1. tetragonal BaWO₄ [P4/nbm]: PBEsol, harmonic softest optical mode frequency at q = 0 in GGA-PBEsol (negative if unstable) 50 cm^-1, GGA-PBEsol frequency of the top Gamma-point phonon excluding the LO shift 909 cm^-1, minimum phonon wavenumber over wave vectors that double the unit cell (DFT-PBEsol, negative when imaginary) -25 cm^-1, most negative phonon frequency (PBEsol, 0 if no imaginary modes) -25 cm^-1, maximum phonon frequency (PBEsol) 912 cm^-1; vs measured: BaWO4 (scheelite, I41/a): highest zone-centre phonon = 926 cm⁻¹ (single crystal, 300 K, Raman scattering)
2. rhombohedral HoLuS₃ [R3]: PBEsol, harmonic softest optical mode frequency at q = 0 in GGA-PBEsol (negative if unstable) 69 cm^-1, GGA-PBEsol frequency of the top Gamma-point phonon excluding the LO shift 341 cm^-1, minimum phonon wavenumber over wave vectors that double the unit cell (DFT-PBEsol, negative when imaginary) 34 cm^-1, most negative phonon frequency (PBEsol, 0 if no imaginary modes) 0 cm^-1, maximum phonon frequency (PBEsol) 347 cm^-1, PBEsol mean phonon frequency ⟨ω⟩ 182 cm^-1
3. hexagonal ScCoGeH₂ [P-6m2]: PBEsol, harmonic softest optical mode frequency at q = 0 in GGA-PBEsol (negative if unstable) -304 cm^-1, GGA-PBEsol frequency of the top Gamma-point phonon excluding the LO shift 1999 cm^-1, minimum phonon wavenumber over wave vectors that double the unit cell (DFT-PBEsol, negative when imaginary) -310 cm^-1, most negative phonon frequency (PBEsol, 0 if no imaginary modes) -310 cm^-1, maximum phonon frequency (PBEsol) 1999 cm^-1
4. tetragonal NaRhGe [P4/nmm], element: Rh: PBEsol, harmonic softest optical mode frequency at q = 0 in GGA-PBEsol (negative if unstable) 128 cm^-1, GGA-PBEsol frequency of the top Gamma-point phonon excluding the LO shift 263 cm^-1, minimum phonon wavenumber over wave vectors that double the unit cell (DFT-PBEsol, negative when imaginary) 31 cm^-1, most negative phonon frequency (PBEsol, 0 if no imaginary modes) 0 cm^-1, maximum phonon frequency (PBEsol) 263 cm^-1, PBEsol mean phonon frequency ⟨ω⟩ 169 cm^-1
5. hexagonal LuCoGeH₂ [P-6m2]: PBEsol, harmonic softest optical mode frequency at q = 0 in GGA-PBEsol (negative if unstable) 66 cm^-1, GGA-PBEsol frequency of the top Gamma-point phonon excluding the LO shift 1964 cm^-1, minimum phonon wavenumber over wave vectors that double the unit cell (DFT-PBEsol, negative when imaginary) 37 cm^-1, most negative phonon frequency (PBEsol, 0 if no imaginary modes) 0 cm^-1, maximum phonon frequency (PBEsol) 1964 cm^-1, PBEsol mean phonon frequency ⟨ω⟩ 495 cm^-1
6. LiSmS2 [R-3m]: PBEsol, harmonic softest optical mode frequency at q = 0 in GGA-PBEsol (negative if unstable) 24 cm^-1, GGA-PBEsol frequency of the top Gamma-point phonon excluding the LO shift 373 cm^-1, minimum phonon wavenumber over wave vectors that double the unit cell (DFT-PBEsol, negative when imaginary) 17 cm^-1, most negative phonon frequency (PBEsol, 0 if no imaginary modes) 0 cm^-1, maximum phonon frequency (PBEsol) 374 cm^-1, PBEsol mean phonon frequency ⟨ω⟩ 184 cm^-1
7. CaHfO3 [Imma]: PBEsol, harmonic softest optical mode frequency at q = 0 in GGA-PBEsol (negative if unstable) 41 cm^-1, GGA-PBEsol frequency of the top Gamma-point phonon excluding the LO shift 800 cm^-1, minimum phonon wavenumber over wave vectors that double the unit cell (DFT-PBEsol, negative when imaginary) -119 cm^-1, most negative phonon frequency (PBEsol, 0 if no imaginary modes) -119 cm^-1, maximum phonon frequency (PBEsol) 805 cm^-1
8. UO3 [P-1]: PBEsol, harmonic (remark: relaxed again into space group P2/m, with a volume 14% larger than its try's) softest optical mode frequency at q = 0 in GGA-PBEsol (negative if unstable) 59 cm^-1, GGA-PBEsol frequency of the top Gamma-point phonon excluding the LO shift 695 cm^-1, minimum phonon wavenumber over wave vectors that double the unit cell (DFT-PBEsol, negative when imaginary) -152 cm^-1, most negative phonon frequency (PBEsol, 0 if no imaginary modes) -152 cm^-1, maximum phonon frequency (PBEsol) 796 cm^-1